Simulation summary

* TaPt2 (Cmcm): LDA density of states within about 0.4 eV of the Fermi energy 0.443 states/eV per atom
* spinel titanium disulfide: GGA-PBEsol volume per atom 18.6 A^3/atom [expt.: TiS2 (C2/m): volume = 39.12 Å³/atom (diffraction)]
* Pt3Rb2Se2S2 (Fmm2, orthorhombic), 1 + 1 superlattice: optB88-vdW (remark: doubtful) electron effective mass 0.78 m0
* AgPN2 (I-42d, tetragonal): PET-OMat-S+D3(BJ) (machine-learned potential) ΔHf -0.19 eV atom⁻¹